TPSS predicts that AlCNbZr in No. 186 has a calculated energy gap of 0.00 eV.
LDA predicts that CsN4RbV2 in No. 216 (ε_[110] = +1%, uniaxial) has a calculated energy gap of 0.53 eV.
MS0 gives Ge2Ni3Sn in No. 191 a calculated energy gap of 0.00 eV.
CAM-B3LYP gives LuInC3N6 in R3c a calculated energy gap of 7.00 eV.
HLE17 predicts that AgCuSc2Se4 in No. 121 (ε_[001] = +0.75%, uniaxial) has a calculated energy gap of 1.66 eV.
HSE06 gives CFLuN2 in No. 63 (at the lattice parameters of LaCN2F) a calculated energy gap of 4.46 eV.
WC gives Ta2NbW3C3 in P3m1 a calculated energy gap of 0.00 eV.
PBEsol gives CdMg2Se4Zn in No. 25 a calculated energy gap of 1.54 eV.
HSE06+D3(BJ) predicts that β-C2H2O4 (at p = 2 GPa) has a calculated energy gap of 4.99 eV.
HSE06 gives AlB2InN4 in No. 6 (ε_[001] = -2.25%, uniaxial) a calculated energy gap of 3.70 eV.
r²SCANh gives KSbTe2 in R-3m a calculated energy gap of 1.35 eV.
B3LYP predicts that AlGa3Te6 in No. 1 has a calculated energy gap of 1.67 eV.
WC gives AuPd2Zn6 in No. 189 a calculated energy gap of 0.00 eV.
r2SCAN predicts that Ge3O4Sn in No. 1 ((001) biaxial strain, ε_∥ = +2.25%, ε_⊥ = 0) has a calculated energy gap of 1.91 eV.
DD-r²SCANH gives Li3N in No. 221 (ε_[001] = +1%, uniaxial) a calculated energy gap of 2.23 eV. In the lab, unstrained Li3N (P6/mmm) shows a band gap of 2.2 eV (300 K).
HSE06 predicts that MoNbRhTa in No. 216 has a calculated energy gap of 0.00 eV.
PBEsol predicts that CuGa3Y2 in No. 8 has a calculated energy gap of 0.00 eV.
WC predicts that RhRuScZr in No. 216 has a calculated energy gap of 0.00 eV.
HISS predicts that AlB2-type CaSi2 has a calculated energy gap of 0.00 eV. Experiment gives CaSi2 (3-layer polytype, R-3m) a band gap of 0 eV (metallic, no gap).
DD-r²SCANH+SOC gives Br5Cs4Tl in No. 79 (biaxially strained by -0.5% in the (001) plane) a calculated energy gap of 6.05 eV.
HSE06 gives CsKRb2S2 in No. 115 (ε_[100] = +1.2%, uniaxial) a calculated energy gap of 2.85 eV.
LDA gives Al5O3P3 in No. 25 a calculated energy gap of 0.54 eV.
HSE06 gives Bi2CaO6 in No. 162 (biaxially strained by -0.5% in the (0001) plane) a calculated energy gap of 2.91 eV.
HSE06 predicts that CdHg2MnS4 in No. 8 (remark: not the ground state) has a calculated energy gap of 1.08 eV.
r2SCAN predicts that Al2BaO4 in No. 5 (remark: doubtful) has a calculated energy gap of 4.54 eV. Experimentally, Al2BaO4 (P63) has a band gap of 5.8 eV (approximate).
HSE06 predicts that BiIn2PdSn in No. 156 has a calculated energy gap of 0.00 eV.
rSCAN gives BeCdHgS3 in No. 44 a calculated energy gap of 1.33 eV.
HSE06 gives Au2Ge2Y in No. 139 (at p = 3 GPa) a calculated energy gap of 0.00 eV.
vdW-DF3-opt2 gives CoIr2V3 in No. 12 a calculated energy gap of 0.00 eV.
PBEsol0+SOC gives RbCdInCl6 in P312 a calculated energy gap of 5.63 eV.
HSE06 gives BaAg2Te2 in I4/mmm a calculated energy gap of 1.47 eV.
PBEsol predicts that LiNaSSeZn in No. 8 has a calculated energy gap of 1.36 eV.